Calculated properties

| crystal | space group | system | functional | result | experiment |
|---|---|---|---|---|---|
| MgHf9Ga2Sb4 | I-42m | element: Sb | r²SCAN+rVV10, harmonic | r2SCAN frequency of the lowest optical mode at Γ (negative values denote imaginary frequencies) 60 cm⁻¹; highest Γ-point phonon frequency without LO-TO splitting (r2SCAN) 382 cm⁻¹; lowest r2SCAN phonon frequency at zone-boundary points q = G/2 (negative if imaginary) 29 cm⁻¹; frequency of the most unstable phonon mode from r2SCAN (negative, or 0 if all modes are stable) 0 cm⁻¹; highest lattice vibrational frequency from the r2SCAN meta-GGA 382 cm⁻¹; mean phonon wavenumber at the r²SCAN level 139 cm⁻¹ | - |
| BeTa2O6 | P42/mnm | (100) surface | DFT (r2SCAN) | IP 8.1 eV | - |
| PbLaBi3Nb2O11Te | P21/m | - | DFT (r2SCAN) | formation energy from the elements -2.2 eV atom⁻¹ | - |
| Ag3PS4 | Pmn21 | - | hybrid DFT (HSE06) | computed min. direct gap 2.24 eV | band gap = 2.43 eV (powder, diffuse reflectance) |
| MgGa2O4 | Pnma | (302) surface | DFT (r2SCAN) | surface energy γ 1.4 J m-2 | - |
| Si8C8H3 | P63 | - | DFT (r2SCAN) | modulus of elasticity in shear 128 GPa; modulus of elasticity in tension 299 GPa | - |
| RaPtH3 | C2/c | (22-1) surface | r²SCAN+rVV10 | IP 3.7 eV | - |
| Na3Li(N3)4 | P422 | - | DFT (r2SCAN) | formation energy from the elements -0.1 eV atom⁻¹ | - |